{"formula": "Co₂MgY₂", "sg": "Immm", "case": "at p = 1.5 GPa", "xc": "r2SCAN", "lattice parameter along the a axis [Å]": 4.195, "lattice parameter b [Å]": 5.613, "length of lattice vector c [Å]": 8.166, "ρ [g cm⁻³]": 5.527, "nearest-neighbor distance averaged over all atoms [Å]": 2.584, "average distance from the Co site to its 10 nearest neighbors [Å]": 2.856}
{"formula": "AlInNi₂Pt₂Ti₂", "sg": "P-4m2", "case": "at p = 9 GPa", "xc": "r2SCAN+SOC", "average volume per atom [Å3/atom]": 14}
{"formula": "KTe₂Y", "sg": "R-3m", "xc": "PBEsol", "calculated energy band gap [eV]": 1.1}
{"formula": "MoZn₆", "sg": "Fm-3m", "xc": "PBEsol", "electron-phonon resistivity at 300 K [uOhm cm]": 53}
{"formula": "NbOIBr", "sg": "P1", "xc": "r2SCAN+D3(BJ)-ATM", "electron effective mass [m₀]": 1.02}
{"formula": "BaSrCa2Si2", "sg": "Pmn21", "xc": "PBEsol", "average volume per atom [Å3/atom]": 31}
{"formula": "CaCs₂SSe₃Zn₂", "sg": "Cm", "xc": "r2SCAN+rVV10", "average volume per atom [Å3/atom]": 28}
{"formula": "AlGeMo₆", "sg": "Pm-3", "xc": "PET-OMAD-S (machine-learned potential)", "average volume per atom [Å3/atom]": 15}
{"formula": "As₃H₄SbSr₄", "sg": "Cm", "xc": "ωB97X", "remark": "doubtful: it includes the strain energy of another functional's geometry", "mixing energy relative to SrAsH and SrSbH in the P21/m structure [meV/atom]": 12.41}
{"formula": "ordered Hf₀.₅Zr₀.₅Br₄", "sg": "P2", "xc": "TASK", "calculated energy band gap [eV]": 3.9}
{"formula": "Zr2Se3Te", "sg": "P3m1", "xc": "BEEF-vdW", "calculated energy band gap [eV]": 0.0}
{"formula": "NaMgAuF6", "sg": "P312", "xc": "HSE06", "remark": "doubtful: the cells may be in different spin or electronic states, so their differences needn't come from the stated change", "lowest ω_opt(Γ) (< 0 if imaginary) [cm-1]": -2241}
{"formula": "In₃Rh₄V₄Zn", "sg": "I4mm", "xc": "optPBE-vdW", "ΔHf [eV/atom]": -0.3}
{"formula": "AgAl₂NaS₄", "sg": "I-4", "case": "+1% isotropic strain within the (001) plane", "xc": "HSE06", "lattice parameter along the a axis [Å]": 6.010, "length of lattice vector c [Å]": 9.824, "ρ [g cm⁻³]": 2.930, "nearest-neighbor distance averaged over all atoms [Å]": 2.362, "shortest bond length from Na to its first coordination sphere [Å]": 2.720, "longest Na–X distance (X = first-shell neighbor) [Å]": 2.720}
{"formula": "Al₈LuZr₃", "sg": "P3m1", "xc": "PBEsol", "bulk modulus K [GPa]": 111}
{"formula": "AlAs₄In₄Sb", "sg": "R3m", "xc": "r2SCAN", "remark": "without LO-TO splitting", "maximum zone-center phonon frequency (no LO-TO splitting) [cm-1]": 353}
{"formula": "IrMgTiZn", "sg": "F-43m", "xc": "SevenNet-0 (machine-learned potential)", "ΔHf [eV/atom]": -0.5}
{"formula": "CuLaP₂", "sg": "I-4m2", "xc": "r2SCAN-L", "electronic density of states near the Fermi level (within about 0.2 eV) [states/eV per atom]": 0.208, "average Fermi velocity [10⁵ m/s]": 4.489}
{"formula": "WNi4", "sg": "I4/m", "case": "+2% uniaxial strain along [100]", "measured": "unstrained WNi4 (I4/m): volume 11.67 Å³/atom (diffraction)", "xc": "r2SCAN", "average volume per atom [Å3/atom]": 11}
{"formula": "Pt₂RhZn", "sg": "Cmmm", "case": "-4.5% isotropic strain within the (001) plane", "xc": "r2SCAN", "average Fermi velocity [10⁵ m/s]": 4.826, "total energy per atom referenced to zero strain [meV/atom]": 74.18, "mean in-plane stress σ∥ (positive = tensile) [GPa]": -16.62}
{"formula": "BaNiSn₃", "sg": "I4mm", "xc": "r2SCAN+rVV10", "average volume per atom [Å3/atom]": 25}
{"formula": "ordered Hf₀.₅Zr₀.₅W₂", "sg": "F-43m", "xc": "PBEsol", "λe-ph": 0.217, "electron MFP at 300 K [nm]": 14.72}
{"formula": "orthorhombic LaInO3", "sg": "Pnma", "xc": "r2SCAN", "remark": "without LO-TO splitting", "maximum zone-center phonon frequency (no LO-TO splitting) [cm-1]": 611}
{"formula": "rocksaline MgMoN₂", "case": "(11-20) plane strained biaxially by +2.4%, remaining dimensions unchanged", "xc": "PET-OMat-S (machine-learned potential)", "total energy per atom referenced to zero strain [meV/atom]": 18.52, "mean in-plane stress σ∥ (positive = tensile) [GPa]": 12.36}
{"formula": "Ag₂BaSi₂", "sg": "I4/mmm", "xc": "r2SCAN", "lattice parameter along the a axis [Å]": 4.571, "length of lattice vector c [Å]": 10.43, "ρ [g cm⁻³]": 6.240, "nearest-neighbor distance averaged over all atoms [Å]": 2.711, "shortest bond length from Si to its first coordination sphere [Å]": 2.365, "longest Si–X distance (X = first-shell neighbor) [Å]": 2.692}
{"formula": "AgMgSr", "sg": "P4/nmm", "case": "keeping the SrMgZn lattice", "xc": "PBEsol", "electronic density of states near the Fermi level (within about 0.2 eV) [states/eV per atom]": 0.656, "intraband plasma frequency ωp (isotropic average) [eV]": 4.896, "unscreened plasma energy in the basal plane [eV]": 5.428, "intraband plasma frequency ωp (E ∥ c) [eV]": 3.602, "⟨ρλ⟩ (orientational average) [10⁻¹⁶ Ω m²]": 13.60, "bulk resistivity × MFP, basal plane [10⁻¹⁶ Ω m²]": 11.46}
{"formula": "Hf₃Rh₂Ta", "sg": "P4/mmm", "xc": "HSE06", "electronic density of states near the Fermi level (within about 0.2 eV) [states/eV per atom]": 0.584}
{"formula": "ZrNi2Zn3", "sg": "P6/mmm", "xc": "r2SCAN", "lattice parameter along the a axis [Å]": 4.877, "length of lattice vector c [Å]": 4.073, "ρ [g cm⁻³]": 8.011, "nearest-neighbor distance averaged over all atoms [Å]": 2.514}
{"formula": "β-gold monoselenide", "sg": "C2/m", "case": "+1.5% [001] uniaxial strain", "xc": "HSE06+D3(BJ)", "total energy per atom referenced to zero strain [meV/atom]": 0.468, "stress along the uniaxial loading direction (positive for tension) [GPa]": 0.436}
{"formula": "Mg4S2SeTe", "sg": "Cm", "xc": "HISS", "average volume per atom [Å3/atom]": 26}
{"formula": "BaBrClH", "sg": "Pm", "xc": "PET-OMat-S (machine-learned potential)", "Hill-averaged shear modulus GH [GPa]": 7.71, "aggregate Young's modulus Y (VRH) [GPa]": 21.01, "ω_max(Γ) of the simulation cell [cm-1]": 4257, "mixing energy relative to BaHBr₂ and BaHCl₂ in the P2/m structure [meV/atom]": 10.76, "Voigt-Reuss-Hill Poisson ratio ν_VRH": 0.363, "longitudinal wave velocity of the polycrystalline aggregate [km s⁻¹]": 3.089}
{"formula": "Sr₃Zn₄", "sg": "Immm", "xc": "r2SCAN", "electronic density of states near the Fermi level (within about 0.2 eV) [states/eV per atom]": 0.832}